tetragonal silver(II) sulphate (AgSO$_4$) (I$\bar{4}$, no. 82) by RPA@r2SCAN => formation energy from the elements -0.90 eV atom⁻¹
LuCoSi (P4/nmm) by r2SCAN => average DOS within approximately ±0.4 eV of the Fermi level 0.619 states/eV per atom, frequency of the highest optical mode at Γ in the computed cell 374.3 cm⁻¹
rhombohedral rubidium iodate (RbIO$_3$) (R3m, no. 160) by SCAN+rVV10 => volume 17.8 Å^3/atom; vs measured: RbIO3 (Pm-3m): volume = 18.47 Å³/atom (diffraction)
Be2Zn3SSe4 (R3m) by SevenNet-0 (machine-learned potential) => single-crystal elastic constant C44 25.81 GPa, polycrystalline Poisson's ratio ν (Hill average) 0.304, polycrystalline longitudinal elastic wave velocity v$_l$ 4.830 km/s, speed of sound (shear waves, polycrystal) 2.561 km/s, Debye characteristic temperature from elastic data 311.3 K
hexagonal MgSn$_5$ (P$\bar{6}$2m, no. 189) by HSE06 => formation energy from the elements 0.11 eV atom⁻¹
trigonal TaV$_3$C$_2$N$_2$ (P3m1, no. 156) by HSE06 => average DOS within approximately ±0.2 eV of the Fermi level 0.505 states/eV per atom
hexagonal Zr$_6$PtSb$_2$ (P$\bar{6}$2m, no. 189), (11$\bar{2}$0) plane strained biaxially by +1.2% by SevenNet-l3i5 (machine-learned potential) => volume 22.5 Å^3/atom
monoclinic CsRb$_2$InCl$_4$ (P2/m, no. 10) by LDA => m$_e$* 0.61 m₀
MgCdO2 (R-3m), +1% biaxial strain in the (0001) plane by PET-OMat-S (machine-learned potential) => energy relative to the unstrained structure 1.829 meV/atom, half-trace of the in-plane stress tensor (compression negative) 2.473 GPa
tetragonal RbMgH$_2$F (P4/mmm, no. 123), +2.25% [110] uniaxial strain, lateral dimensions fixed by PBEsol => static k value 8.9
tetragonal ZrRuZn$_2$ (P4/mmm, no. 123), constrained to the ZrRuAu$_2$ lattice by HSE06 => calculated E$_{gap}$ 0.00 eV
C4SiGe3 (R3m) by HISS => calculated E$_{gap}$ 0.00 eV